Ag<sub>3</sub>WO<sub>3</sub>F<sub>3</sub> [#146] by DFT (r2SCAN) (remark: without LO-TO splitting) -> highest-frequency Γ mode without LO–TO splitting 885 cm^-1
Cu<sub>3</sub>Ge [#221] by DFT (r2SCAN) -> average volume per atom 12.4 Å^3/atom
CoNi3Pt2 [P3m1] by hybrid DFT (HSE06) -> calculated VBM–CBM gap 0.00 eV
Ag2BeSiSe4 [I-4] by SCAN+rVV10 (remark: doubtful) -> hole effective mass m<sub>h</sub>* harmonically averaged over directions 0.453 m_e
2H-SnS<sub>2</sub> [#164], (10-10)-plane biaxial strain: +1.6% by CHGNet 0.3.0+D3(BJ) (machine-learned potential) -> average volume per atom 22.9 Å^3/atom
Ge<sub>3</sub>S<sub>2</sub>Te [#164] by r²SCAN+rVV10 (remark: doubtful: the gap is so narrow that the bands may be inverted) -> average electron effective mass 0.08 m_e
TiPt2S3Se3 [Cm], -2.25% biaxial strain in the (001) plane by PET-OMAD-S+D3(BJ) (machine-learned potential) (remark: without LO-TO splitting) -> highest-frequency Γ mode without LO–TO splitting 415 cm^-1
BaAu<sub>3</sub>B<sub>2</sub> [#191] by r²SCAN+SOC -> calculated VBM–CBM gap 0.00 eV
LaSbS<sub>2</sub>F<sub>2</sub> [#31], (001)-plane biaxial strain: +2.25% by DFT-PBEsol -> softest optical mode frequency at q = 0 (negative if unstable) -57.31 cm^-1, mean clamped-ion dielectric constant 7.090, isotropically averaged refractive index n(λ → ∞) 2.663
Fr2AsOCl4F [I4mm] by DFT-PBEsol (remark: doubtful) -> hole effective mass m<sub>h</sub>* harmonically averaged over directions 5.507 m_e
Ti<sub>3</sub>C<sub>2</sub>Si [#194] by WC -> E<sub>f</sub> -0.93 eV per atom
wurtzite-stannite Cu<sub>2</sub>CdGeS<sub>4</sub> [#31] by r²SCAN+D3(BJ)-ATM -> average volume per atom 19.5 Å^3/atom [measured: volume 19.85 Å³/atom (diffraction)]
Zr<sub>8</sub>CN [#225] by hybrid DFT (HSE06) -> electronic density of states near the Fermi level (within about 0.2 eV) 0.821 states/eV per atom, G<sub>Hill</sub> 72.42 GPa, Hill-averaged Young's modulus 184.6 GPa, c<sub>11</sub> 217.0 GPa, c<sub>12</sub> 96.28 GPa, c<sub>44</sub> 81.81 GPa
Sc<sub>2</sub>PdCu [#123] by hybrid DFT (HSE06) -> E<sub>f</sub> -0.67 eV per atom
NbMo<sub>2</sub>Si<sub>6</sub> [#21], (001)-plane biaxial strain: +2% by r²SCAN+rVV10 -> electronic density of states near the Fermi level (within about 0.2 eV) 0.265 states/eV per atom, strain energy 14.37 meV per atom, avg. in-plane stress (+ = tension) 8.007 GPa
In<sub>2</sub>Ga<sub>2</sub>AlSb<sub>5</sub> [#44] by DFT (r2SCAN) (remark: without LO-TO splitting) -> highest-frequency Γ mode without LO–TO splitting 305 cm^-1
CaZrIr<sub>2</sub> [#123], (001)-plane biaxial strain: -1.5% by MACE-MPA-0 (machine-learned potential) -> softest optical mode frequency at q = 0 (negative if unstable) 77.01 cm^-1
C49 ZrSi<sub>2</sub> by MACE-MPA-0 (machine-learned potential) -> softest optical mode frequency at q = 0 (negative if unstable) 135.3 cm^-1
W2SeSTe2 [#6] by r²SCAN+rVV10 (remark: doubtful) -> average electron effective mass 0.61 m_e
HfPtSSe<sub>3</sub> [#156], (0001)-plane biaxial strain: +4.5% by optB88-vdW (remark: without LO-TO splitting) -> highest-frequency Γ mode without LO–TO splitting 263 cm^-1
Co<sub>3</sub>Ag<sub>2</sub>Cu<sub>3</sub> [#156] by DFT-PBEsol -> electronic density of states near the Fermi level (within about 0.2 eV) 0.624 states/eV per atom, spin polarization ratio near the Fermi energy -48.41 %, G<sub>Hill</sub> 58.87 GPa, Hill-averaged Young's modulus 158.0 GPa, c<sub>11</sub> 276.9 GPa, c<sub>12</sub> 144.5 GPa
AgCu2PS4 [Pmn21], +1.6% biaxial strain in the (001) plane by DFT (r2SCAN) -> average volume per atom 18.9 Å^3/atom
SrCuGe [#194] by DFT (r2SCAN) (remark: without LO-TO splitting) -> highest-frequency Γ mode without LO–TO splitting 224 cm^-1
CdPb3Se3Te [R3m] by hybrid DFT (HSE06) -> calculated E<sub>g</sub>^dir 2.128 eV